DFT results

1. SnBiSbTe4 (R3m), sheet, 1 layer: LDA ionization potential 5.2 eV
2. Ru (Fm-3m), (111) face, 19.8 Å thick film: PBEsol (remark: doubtful: it includes the strain energy of another functional's geometry) γ_surf 2.7 J/m^2
3. TiHfCN (R3m), (11-20) surface, 6.3 Å film: vdW-DF-cx D(E) averaged from about 0.2 eV below to about 0.2 eV above EF 0.441 states/eV per atom
4. WSe2, neutral v_W in a sheet, calculated in a cell of 36 atoms: WC (remark: doubtful: the moment doesn't fit the electron count, so bands are partly filled on this k-mesh) total spin magnetic moment of the cell 1.5 μ_B, largest on-site spin moment 0.146 μ_B
5. InP (I-4m2), under -1.5% of biaxial strain in the (001) plane: PBE cell parameter a 4.147 Å, c-axis lattice parameter 6.033 Å
6. PdAu (Pm-3m): EAM (force field) volume 16 Å³/atom
7. LiBiF6 (R-3), Sn substituting for Bi, 1 in 4: PBE substitutional energy -0.1 eV
8. CuPt-ordered Ga2PAs (R3m), (11-20) face, 5.9 Å thick film: PBE γ_surf 0.7 J/m^2
9. InCl (Cmcm), (001) surface, 11.2 Å film: HSE06@PBE conduction band minimum below the vacuum level 3.1 eV
10. wurtzite InSb (P63mc), (11-20) surface, 4.5 Å film: PBE calculated band gap 1.3 eV [observed: bulk InSb (sphalerite, F-43m): band gap = 0.18 eV (at Γ)]
11. Be4Te3Se (P-43m): PBE0@PBE calculated band gap 3.3 eV
12. BiSbTe3 (C2/m), 2D sheet, 1 monolayer: PBE+D3(BJ) average distance from each atom to its closest neighbor 3.038 Å, thickness excluding van der Waals radii 7.537 Å, cell parameter a 4.290 Å, lattice parameter b 7.453 Å
13. bcc V, (110) face, 4.2 Å thick film: PBEsol vacuum work function 4.8 eV [observed: V (Im-3m): work function = 4.11 eV (mean of literature values)]
14. TaNbO5 (P21/m): PBEsol cell parameter a 3.900 Å, lattice parameter b 3.832 Å, c-axis lattice parameter 12.96 Å, theoretical density 6.069 g/cm^3, average distance from each atom to its closest neighbor 1.889 Å, cell angle beta (conventional cell) 90.11 °
15. wurtzite BP (P63mc): PBEsol (remark: doubtful) low-frequency dielectric constant 9 [observed: BP (F-43m): static permittivity = 11]
16. Al2AsSb (P-4m2), Sn_Sb, 1 of 8 replaced: PET-OMat-S (machine-learned potential) substitutional energy 1.1 eV
17. InAlN2 (P3m1), O_N (next to 3 Al and 1 In), 1 of 18 replaced: PBEsol cell parameter a 3.310 Å, c-axis lattice parameter 5.483 Å, average distance from the dopant site to its 4 nearest neighbors 2.113 Å, ΔV_atom/V_atom 0.789 %
18. TiO2 (P6222), (11-20) surface, 6.7 Å film: PBEsol ionization potential 6.9 eV [observed: TiO2 (phase not stated): ionisation energy = 7.3 eV]
19. TiVO4 (Pmn21), (100) face, 7.4 Å thick film: PBEsol magnetic moment per atom 0.2 μ_B/atom
20. PtAu (R-3m), (11-20) face, 8.4 Å thick film: EAM (force field) γ_surf 0.9 J/m^2
21. Nb: PBEsol D(E) averaged from about 0.4 eV below to about 0.4 eV above EF 1.349 states/eV per atom
22. Cs3P2Cl9 (P-3m1): PBEsol hole eff. mass (directional harmonic avg.) 0.919 m0
23. Nb4V2C3 (C2/m): MACE-MPA-0 (machine-learned potential) (remark: without LO-TO splitting) highest-frequency Γ mode without LO–TO splitting 609 cm⁻¹
24. InGaAl2O6 (R3), Mg_Al (site 2 of 2), 1 of 8 replaced: MACE-MPA-0 (machine-learned potential) substitutional energy 2.0 eV